DFT results

Q: What does PET-MAD-S 1.6+D3(BJ) (machine-learned potential) give for P₂O₅ (phosphorus(V) oxide) [P6₃/mmc, no. 194]?
A: The average volume per atom is 14.7 A^3/atom.
As measured, P2O5 (Pnma) has a volume of 11.50 Å³/atom (233 K, diffraction).